Simulation summary

With r²SCAN, we obtain for MnInO(AsO4) (C2/c) a shear elastic modulus of 51 GPa and a Young's modulus E of 136 GPa.

With r²SCAN, we obtain for Th2NiC (Cmcm) a shear elastic modulus of 44 GPa and a Young's modulus E of 116 GPa.

With r2SCAN+rVV10, we obtain for Ag2ZnSiS4 (I-42m) a shear elastic modulus of 21 GPa and a Young's modulus E of 56 GPa.

With r²SCAN, we obtain for Mn3CoGa2 (Cmmm) a shear elastic modulus of 42 GPa and a Young's modulus E of 113 GPa.

Calculations on zinc gallium telluride (Pc) with r2SCAN+rVV10 yield a shear elastic modulus of 22 GPa and a Young's modulus E of 55 GPa.

Calculations on MnFeRu2Al2 (P4/mmm) with r²SCAN yield a shear elastic modulus of 98 GPa and a Young's modulus E of 246 GPa.

Calculations on Li8Ti5Mn3Co8Ge8 (I-43m) with r²SCAN yield a shear elastic modulus of 87 GPa and a Young's modulus E of 215 GPa.

Calculations on h-MnScO3 with r2SCAN+U yield a shear elastic modulus of 78 GPa and a Young's modulus E of 207 GPa.

With r²SCAN, we obtain for CoIr2 (P63mc) a shear elastic modulus of 157 GPa and a Young's modulus E of 403 GPa.

Calculations on Mn2CoGa (Cmcm) with r²SCAN yield a shear elastic modulus of 73 GPa and a Young's modulus E of 181 GPa.

With r2SCAN+rVV10, we obtain for HfV6Te8 (P-3m1) a shear elastic modulus of 38 GPa and a Young's modulus E of 96 GPa.

Calculations on CoPd5Si3 (Amm2) with r²SCAN yield a shear elastic modulus of 55 GPa and a Young's modulus E of 149 GPa.

Calculations on Cu2O (Pn-3m) with r2SCAN+rVV10 yield a shear elastic modulus of 6.2 GPa and a Young's modulus E of 18.3 GPa. When it is measured, the shear modulus is 10.35 GPa (cuprite) and the Young's modulus is 30.12 GPa.

With r²SCAN, we obtain for CoPd3Zn4 (I4/mmm) a shear elastic modulus of 56 GPa and a Young's modulus E of 149 GPa.

Calculations on LaNi2Pt3 (P6/mmm) with r²SCAN yield a shear elastic modulus of 79 GPa and a Young's modulus E of 207 GPa.

Calculations on Mn3SiO8 (C2/m) with r2SCAN+U yield a shear elastic modulus of 147 GPa and a Young's modulus E of 372 GPa.